Simulation summary

Formula; Space group; System; Method; Volume [Å³/atom]; experimental value
Ga3 Sn1 Sr2 Zn4; P4̄m2; under biaxial strain of -1.2% in the (110) plane; r2SCAN; 20.9; -
Bi1 Te1; Fm3̄m; -; PBEsol; 32.7; volume = 33.85 Å³/atom (diffraction)
Cr2 Ga2 S5 Se1; Cm; ↑↓↑↓ spin stacking of (001) planes; LDA; 18.5; -
Ca1 Cl6 Sn1; P312; -; PBEsol; 25.9; -
C₄H₄I₂ZnN₂; C2/c; -; rVV10; 15.0; -
Ca1 Cu4 Eu1 Mg4; P1̄; -; HSE12s; 22.8; -
Al2Zr2TeSe; P4mm; -1% biaxial strain in the (110) plane; PBEsol; 21.3; -
wurtzite BeO; P6₃mc; -3.6% [11̄00] uniaxial strain; r2SCAN; 6.7; unstrained BeO (P63mc): volume = 6.90 Å³/atom (diffraction)
Al2 Ir3 Ta1; P4/mmm; under 5 GPa; mBEEF; 13.6; -
Ga2O3; Pnma; +0.75% uniaxial strain along [100]; rev-vdW-DF2; 11.7; unstrained Ga2O3 (C2/m): volume = 10.44 Å³/atom (273 K, diffraction)
Ba5 O1 Sb2 Se1; P4/mmm; -; MACE-MPA-0 (machine-learned potential); 38.1; -
Mo2 Se6 W1; P6̄m2; under biaxial strain of +1.5% in the (0001) plane; r²SCAN+D3(BJ); 21.6; -
Ba4 Sr1 Te5; R3̄m; -; PBEsol; 40.7; -
C4Cl4S3; P-1; at 1.5 GPa; rVV10; 18.7; C4Cl4S3 (P-1) at ambient pressure: volume = 21.18 Å³/atom (180 K, diffraction)
O3 Pb1 Zr1; P2₁/m; -1.2% [010] uniaxial strain; HSE06; 13.9; unstrained O3 Pb1 Zr1 (Pbam): volume = 14.25 Å³/atom (300 K, diffraction)
TiAu2; I4/mmm; -1.5% biaxial strain in the (110) plane; MACE-MPA-0 (machine-learned potential); 16.9; unstrained TiAu2 (I4/mmm): volume = 16.74 Å³/atom (diffraction)
Pd7 Ta1; I4/mmm; under biaxial strain of +3% in the (110) plane; PBEsol; 15.4; -
Sb2 Sc1; P4/nmm; -; HSE06; 24.6; -
rock-salt SrO; Fm-3m; +2% biaxial strain in the (110) plane; PBEsol; 17.2; unstrained SrO (Fm-3m): volume = 17.19 Å³/atom (298 K, diffraction)
Bi1 O6 Sr3; R3̄; -1% [0001] uniaxial strain; MACE-MPA-0 (machine-learned potential); 17.2; -
Co1 Rh1 V2; P4/mmm; -; HISS; 12.1; -
Ge2 S3 Te1; C2; -; PBEsol; 26.2; -
Ir1 Pd7; Fm3̄m; -; LDA; 14.1; -
O9 Pb1 Si4; C2; -; MACE-MPA-0 (machine-learned potential); 11.5; -
In5 La1 Mn1; P4/mmm; under biaxial strain of -1% in the (100) plane; PET-OMat-S (machine-learned potential); 25.1; -
As1 Pd2 Te3; P3̄m1; -; TM; 22.5; -
Ge1 Hg1 O3; R3̄c; -; r2SCAN; 10.7; -
Ag1 Cu1 P1 S4; I4̄; under biaxial strain of -0.75% in the (001) plane; MACE-MPA-0 (machine-learned potential); 22.0; -
Al2Se3; Pna21; -1.6% uniaxial strain along [100]; r2SCAN; 21.8; unstrained Al2Se3 (Cc): volume = 24.63 Å³/atom (diffraction)
MgAl2O4 spinel; Fd-3m; -; r²SCAN+D3(BJ); 9.3; volume = 9.42 Å³/atom (diffraction)
Y4N3; R-3m; at 4 GPa; PBEsol; 16.3; -
Cu3 Pt2; I4/mmm; -; optB88-vdW; 13.5; -